DFT results

WC predicts that B11 TiAu [P4/nmm, no. 129] has a density of states within about 0.2 eV of the Fermi energy of 0.530 states/eV per atom.
rev-vdW-DF2 predicts that W2Mo2Se3Te5 [P3m1, no. 156] (remark: doubtful: the gap is so narrow that the bands may be inverted) has an electron effective mass of 0.68 m_0.
LDA predicts that protoenstatite (MgSiO3) (+2.4% biaxial strain in the (001) plane) has a largest Si–ligand distance in the first coordination shell of 1.667 Å and an out-of-plane strain ε_⊥ for the (001) orientation of -1.405 %.
PBE+D3(BJ) predicts that Tl2SbBi [P4/mmm, no. 123] (on the lattice of In2SbBi) (remark: doubtful) has a density of states within about 0.2 eV of the Fermi energy of 0.478 states/eV per atom and an average band velocity magnitude at E_F of 5.617 10⁵ m/s.
EAM (force field) predicts that WPtPd [Imm2, no. 44] (-1.2% biaxial strain in the (001) plane) has an average volume per atom of 15.9 Å^3/atom.
When ZrTiO4 (alloy, Pbcn) at ambient pressure is measured, the band gap is 3.65 eV (diffuse reflectance at room temperature). HSE06 predicts that ZrTiO4 [P-4m2, no. 115] (at 8 GPa) has a calculated minimum direct band gap of 4.088 eV.
As measured, Cu (Fm-3m) has a C44 of 75.7 GPa (fcc), a Poisson's ratio of 0.34 (fcc, 293 K), a longitudinal speed of sound of 5.01 km/s (approximate), a transverse speed of sound of 2.25 km/s (torsion wave in bar) and a Debye temperature of 315 K (fcc, 298 K). PBE gives fcc Cu a C44 of 74.14 GPa, a Hill-averaged Poisson ratio of 0.340, a polycrystalline P-wave velocity of 4.780 km s⁻¹, a polycrystalline transverse sound velocity of 2.351 km s⁻¹ and a Debye temperature derived from elastic moduli of 341.5 K.
r2SCAN predicts that Al3AsSb2 [Imm2, no. 44] has a calculated minimum direct band gap of 1.494 eV.
PBEsol predicts that Cd5HgSe6 [P-3m1] has an average volume per atom of 22.4 Å^3/atom.
r2SCAN+D3(BJ) gives CaCO3 [Pnma] (-1.6% biaxial strain in the (001) plane) a harmonic mean of the directional hole effective masses of 2.730 m_0.
PBE predicts that Mo2FeB2 [P4/mbm] (+2% uniaxial strain along [100]) has a density of states within about 0.2 eV of the Fermi energy of 0.536 states/eV per atom, a degree of spin polarisation around E_F of -25.95 % and a largest atomic spin magnetic moment of 1.698 Bohr magnetons.
LDA predicts that alpha-Bi (+3% shear strain between [1-100] and [0001]) (remark: doubtful: the k-mesh, or the interpolation on it, may be too coarse) has a density of states within about 0.2 eV of the Fermi energy of 0.066 states/eV per atom.